## tetragonal Gd$_{2}$NiGa$_{12}$ (P4/nbm)
PBE+U results
formation enthalpy: -0.37 eV atom⁻¹

## rhombohedral ordered CdSe$_{0.5}$Te$_{0.5}$ (R3m)
r²SCAN results
theoretical minimum direct band gap: 0.683 eV

## hexagonal Ni$_{2}$CoPd (P$\bar{6}$m2)
EAM (force field) results
atomic volume: 12.1 Å^3/atom

## orthorhombic ordered Hf$_{0.75}$Ti$_{0.25}$S$_{2}$ (Cmmm)
LDA results
formation enthalpy: -1.41 eV atom⁻¹

## cubic AlB$_{3}$P$_{4}$ (P$\bar{4}$3m), uniaxial ε_[111] = +4.5%, ε$_{⊥}$ = 0
LDA results
mean nearest-neighbor separation: 2.051 Å
minimum first-shell distance around Al: 2.236 Å
longest Al–neighbour distance in the first coordination sphere: 2.267 Å

## Co3Ni3Cu2 (Pmm2)
PBEsol results
formation enthalpy: 0.08 eV atom⁻¹

## orthorhombic ordered Mg$_{0.5}$Zn$_{0.5}$O (Pmn2$_{1}$), under biaxial strain of +2% in the (001) plane
PET-OMAD-S (machine-learned potential) results
atomic volume: 12.0 Å^3/atom

## orthorhombic CoAuSn$_{8}$ (C222)
PBE results
density of states within about 0.2 eV of the Fermi energy: 0.427 states/eV per atom

## monoclinic ordered In$_{0.5}$Sc$_{0.25}$Al$_{0.25}$N (Cm), lattice fixed to that of In$_{2}$GaAlN$_{4}$
PBE results
remark: without LO-TO splitting
ω$_{max}$(Γ): 664 cm^-1

## rhombohedral Sr$_{3}$MgPtO$_{6}$ (R$\bar{3}$c)
HSE06@PBE results
theoretical minimum direct band gap: 4.297 eV

## ScInN2 (P3m1)
PBEsol results
atomic volume: 14.7 Å^3/atom

## wurtzite AlN, under +3.6% shear between [0001] and [1$\bar{1}$00]
HSE06 results
theoretical band gap: 5.33 eV
measured: unstrained AlN (P63mc): band gap 6.0 eV (direct)

## trigonal GeIn$_{3}$SbSe$_{7}$ (P3m1), lattice fixed to that of GeBi$_{3}$SbSe$_{7}$
rev-vdW-DF2 results
theoretical band gap: 0.27 eV

## trigonal ordered Ga$_{0.5}$Al$_{0.5}$Bi (P3m1), lattice fixed to that of GaAlSb$_{2}$
HSE06 results
theoretical band gap: 0.00 eV

## trigonal Tm$_{6}$MnGe$_{2}$S$_{14}$ (P3)
PBE results
length of lattice vector a: 9.620 Å
cell parameter along the c axis: 5.953 Å

## PbSrHf2O6 (P-6m2), on the lattice of PbSrPt2O6
LAK results
remark: doubtful
hole eff. mass (directional harmonic avg.): 1.466 m₀

## rhombohedral CSi$_{3}$ (R3m), +2.4% (0001) biaxial strain, out-of-plane dimension fixed
r²SCAN results
density of states within about 0.2 eV of the Fermi energy: 0.141 states/eV per atom

## stishovite (SiO$_{2}$), +2.4% axial strain in the [110] direction
PBEsol results
elastic strain energy: 7.364 meV atom⁻¹
uniaxial tensile stress (negative in compression): 12.02 GPa

## Co3NiSiGe (Pm)
revPBE results
remark: doubtful: it includes the strain energy of another functional's geometry
formation enthalpy: -0.25 eV atom⁻¹

## orthorhombic ordered Sn$_{0.25}$Ge$_{0.25}$Si$_{0.5}$O$_{2}$ (Imm2), under biaxial strain of +1% in the (010) plane
HSE06 results
theoretical band gap: 4.27 eV

## 51R-SiC, under biaxial strain of +0.8% in the (0001) plane
PBE results
atomic volume: 10.6 Å^3/atom
measured: unstrained SiC (51-layer polytype, R3m): volume 10.34 Å³/atom (diffraction)

## cubic GeSe, pressurized to 2 GPa
LDA results
theoretical band gap: 0.00 eV
measured: GeSe (orthorhombic, Pnma) at ambient pressure: band gap 1.16 eV

## tetragonal Cu$_{2}$CN$_{2}$ (I4/mmm), under biaxial strain of -0.75% in the (100) plane
PBEsol results
atomic volume: 11.8 Å^3/atom

## tetragonal Fe$_{6}$PtNi (P4/mmm)
EAM (force field) results
remark: doubtful: it relaxed to a cell whose proportions differ from the given one's by over 8%
atomic volume: 11.5 Å^3/atom